Within RPA@r2SCAN, CrB (space group Cmcm) is found to have an E_f of -0.50 eV atom⁻¹. Experimentally, it has a formation enthalpy of -75.31 kJ/mol (298 K). Within PBEsol, Co2CuSn (space group Amm2) is found to have a calculated band gap of 0.00 eV. Within HSEsol, LiCa2CuO4 (space group P4/mmm) is found to have a calculated band gap of 1.75 eV. hexagonal La2O3 was studied in TPSS (remark: doubtful), where its conduction-band effective mass equals 1.34 m0. Hf3Zr3Ru4Ir2 (space group P4/mmm) (1 + 1 superlattice) was studied in optB88-vdW (remark: doubtful: it includes the strain energy of another functional's geometry), where its E_f equals -0.81 eV atom⁻¹. Cu2SnS3 (space group Cc) was studied in PET-OMat-S+D3(BJ) (machine-learned potential), where its volume equals 19.6 A^3/atom. In experiments on it, the volume is 20.11 Å³/atom (diffraction). L12 FePt3 was studied in r2SCAN (remark: not the ground state), where its magnetic moment equals 1.19 μB per atom. Experimentally, Fe0.25Pt0.75 (alloy, Fm-3m) has a saturation moment per atom of 0.94 μB (4.2 K, magnetization). Within PBEsol, Au2InSn (space group P-3m1) (periodic 2/2 multilayer) is found to have an E_f of -0.23 eV atom⁻¹. Ti2Ir2SiGe (space group P-6m2) was studied in PBEsol, where its E_f equals -0.84 eV atom⁻¹. W2IrRh (space group Pmma) (1 + 1 superlattice) was studied in r2SCAN, where its near-Fermi-level density of states (DOS, window half-width ≈ 0.4 eV) equals 0.673 states/eV per atom. Within rev-vdW-DF2, LiTlCl4 (space group C2/m) is found to have a unit-cell edge length a of 13.13 Å, a cell parameter along the b axis of 3.873 Å, a unit-cell edge length c of 6.387 Å, a mass density of 4.074 g/cm3, a mean nearest-neighbor separation of 2.525 Å and a β (conventional cell) of 117.6 °. Within r2SCAN, Ni2CuAl3 (space group Cmmm) (remark: doubtful: it includes the strain energy of another functional's geometry) is found to have an E_f of -0.56 eV atom⁻¹. Within PBEsol+DMFT, NbZn2Tl (space group P4/mmm) is found to have a max. long-lived d moment (PM state) of 0.104 μB, a largest instantaneous d-electron local moment of 1.761 μB and a QP mass enhancement of 1.111. MgZnS2 (space group P3m1) (1 + 1 superlattice) was studied in r2SCAN, where its harmonic mean of the directional hole effective masses equals 0.550 m0, its modulus of rigidity (Hill average) equals 25.78 GPa, its polycrystalline Young's modulus (Hill) equals 68.61 GPa, its isotropic Poisson ratio (VRH) equals 0.331, its longitudinal wave velocity of the polycrystalline aggregate equals 5.809 km/s and its isotropic aggregate VS equals 2.921 km/s. Ta3Ga (space group Cmcm) was studied in PET-OMAD-S (machine-learned potential), where its modulus of rigidity (Hill average) equals 68.76 GPa, its polycrystalline Young's modulus (Hill) equals 182.9 GPa, its Γ-point frequency of the computational cell's topmost phonon branch equals 219.3 cm^-1, its isotropic Poisson ratio (VRH) equals 0.330, its longitudinal wave velocity of the polycrystalline aggregate equals 4.237 km/s and its isotropic aggregate VS equals 2.135 km/s. Cs2Cd2PBi (space group P4mm) was studied in revTPSS, where its near-Fermi-level density of states (DOS, window half-width ≈ 0.4 eV) equals 0.104 states/eV per atom. Sr2GaNbO6 (space group Fm-3m) was studied in HSE06, where its harmonic mean of the directional hole effective masses equals 1.172 m0. Within HSE06, Ti3S (space group Cmcm) is found to have a volume of 14.8 A^3/atom. Within HSE06, La2Au8InAg (space group P-4m2) (periodic 2/2 multilayer) is found to have a calculated band gap of 0.00 eV. Au2Zn3Cu3 (space group Pmmm) (periodic 1/1 multilayer) was studied in PBEsol+D3, where its near-Fermi-level density of states (DOS, window half-width ≈ 0.4 eV) equals 0.284 states/eV per atom. Ga2RuIr (space group Fm-3m) was studied in r2SCAN, where its near-Fermi-level density of states (DOS, window half-width ≈ 0.4 eV) equals 0.328 states/eV per atom. Within MACE-MPA-0 (machine-learned potential), TaTiMn4B2 (space group C2/m) (periodic 2/2 multilayer) is found to have a modulus of rigidity (Hill average) of 117.7 GPa, a polycrystalline Young's modulus (Hill) of 299.7 GPa, an isotropic Poisson ratio (VRH) of 0.273, a longitudinal wave velocity of the polycrystalline aggregate of 6.507 km/s, an isotropic aggregate VS of 3.636 km/s and a Debye temperature ΘD from the average sound velocity of 542.5 K. Hf4GaGe (space group P4/mbm) (periodic 2/2 multilayer) was studied in rMS-RPBEl (remark: doubtful), where its near-Fermi-level density of states (DOS, window half-width ≈ 0.4 eV) equals 0.719 states/eV per atom. HgSnSe (space group Cmme) was studied in r2SCAN-L (remark: doubtful: it includes the strain energy of another functional's geometry), where its E_f equals -0.26 eV atom⁻¹.